First-principles data

Formula, Symmetry, Method, Volume [Å³ per atom], experiment
HgCd2Te3, Imm2, HSE06+D3, 33, -
SrLaMnTaO6, No. 7, r2SCAN+U, 13, -
ZnGa2GeN4, No. 121, DFT-r2SCAN, 11, -
Nd(HCO2)(SO4)·H2O, No. 76, DFT-r2SCAN, 11, "volume 10.93 Å³/atom (293 K, diffraction)"
Lu4In2O9 (lutetium indium oxide), No. 165, r2SCAN+rVV10, 13, -
KEuMo2O8 (potassium europium molybdenum oxide), No. 2, DFT-r2SCAN, 14, -
Bi2Fe2In2O9, Pbam, r2SCAN+U, 15, -
BiTeBr, No. 59, r2SCAN+rVV10, 36, -
rocksalt CeO, -, r2SCAN+rVV10, 16, -
PrNHCl, No. 186, rev-vdW-DF2, 18, -
Y2Cu2Tl, Cmmm, DFT-r2SCAN, 22, -
Ga8O5(BO4)(BO3)3, No. 8, DFT-r2SCAN, 11, -
HoB6, Pm-3m, DFT-r2SCAN, 10, -
intermetallic Mg4CoCu3, No. 25, DFT-r2SCAN, 16, -
K4ZnP2 (potassium zinc phosphide), No. 166, HSE06+D3, 32, volume 34.53 Å³/atom (diffraction)
Ni2InGe, Pmmn, DFT-r2SCAN, 15, -